DFT results

formula  symmetry  system  theory  remark  result  experiment
HgInPSe  R3m  -  DFT-r2SCAN  -  theoretical lowest direct bandgap 0.216 eV  -
KAuSe2  P4/mbm  -1% biaxial strain in the (100) plane  PET-MAD-S 1.6 (machine-learned potential)  -  min. optical phonon freq. at Γ (imag. as negative) 23.21 cm⁻¹  -
TaLaCa$_{2}$O$_{6}$  R$\bar{3}$  -  MS0  -  harmonic average of the effective mass of holes over crystal directions 3.063 mₑ  -
AuPtNb$_{6}$  Pm$\bar{3}$  -  DFT-HSE06  -  electronic DOS in a window of about ±0.4 eV centered on the Fermi energy 0.815 states/eV per atom  -
Ga$_{2}$IrRuY  I$\bar{4}$m2  -  DFT-r2SCAN  -  bulk resistivity at room temperature 54.1 micro-ohm cm  -
CdI2-type NiO$_{2}$  -  uniaxial strain ε = +0.8% along [1$\bar{1}$00]  r2SCAN+D3(BJ)  -  cell volume per atom 9.8 Å³/atom  -
RuLa$_{2}$LiO$_{6}$  P2$_{1}$/c  -  DFT-r2SCAN  not the ground state  magnetic moment 0.30 μB/atom  -
TeOSe  P21/m  -  AFQMC  -  cohesive energy of the solid 3.008 eV/atom  -
AuCaSb  Amm2  -  DFT (LDA)  -  cell volume per atom 24.5 Å³/atom  AuCaSb (P63/mmc): volume = 23.85 Å³/atom (diffraction)
Cu$_{3}$Ni$_{3}$Ru$_{3}$Nb$_{2}$Ta  P$\bar{1}$  -  DFT-PBEsol  -  cell volume per atom 13.0 Å³/atom  -
In3AlBi4  Pm  -  r2SCAN+SOC  -  electronic DOS in a window of about ±0.2 eV centered on the Fermi energy 0.057 states/eV per atom  -
AlKS$_{2}$  Ama2  -  SG4  -  cell volume per atom 29.6 Å³/atom  -
ZrMgN$_{2}$  R$\bar{3}$m  +1% equibiaxial strain in (0001)  DFT-r2SCAN  -  perpendicular strain ε$_{⊥}$ along the (0001) normal -0.370 %  -
ScLi$_{2}$BS$_{4}$  I$\bar{4}$  -  DFT-HSE06  -  theoretical electronic band gap 3.44 eV  -
Y$_{2}$MgF$_{8}$  C2/m  uniaxial strain ε = +3% along [010]  DFT-r2SCAN  -  strain energy E$_{s}$ 6.664 meV/atom; tension-positive uniaxial stress 5.438 GPa  -
CaOCl  C2/m  -  DFT-r2SCAN  -  E$_{f}$ -2.42 eV/atom  -
ordered HgSe$_{0.5}$Te$_{0.5}$  I$\bar{4}$2d  -  DFT-r2SCAN  -  min. optical phonon freq. at Γ (imag. as negative) 13.99 cm⁻¹  -
TaPt2S3Se3  P3m1  -2.4% uniaxial strain along [1-100], other dimensions held  DFT (LDA)  -  electronic DOS in a window of about ±0.2 eV centered on the Fermi energy 0.253 states/eV per atom  -
SnNiBaSb  Cmcm  -  rMS-RPBEl  -  theoretical electronic band gap 0.00 eV  -
Cd$_{3}$Ir$_{2}$  P$\bar{3}$m1  -  DFT-HSE06  -  cell volume per atom 19.3 Å³/atom  -
GaInAg$_{2}$O$_{4}$  P$\bar{3}$m1  -  DFT-PBEsol  doubtful  static k value 10.6  -
TiZrHf$_{2}$O$_{8}$  Cmm2  under biaxial strain of +2.4% in the (001) plane, other dimensions fixed  DFT-PBEsol  -  strain energy E$_{s}$ 18.45 meV/atom; average in-plane normal stress (+ tensile, − compressive) 9.630 GPa  -
In5NP2As2  R3m  -0.8% biaxial strain in the (0001) plane  DFT-PBEsol  without LO-TO splitting  top zone-centre optical mode 498 cm⁻¹  -
Fe3SnAl2  P4/mmm  -  HSE03  doubtful  cell volume per atom 15.5 Å³/atom  -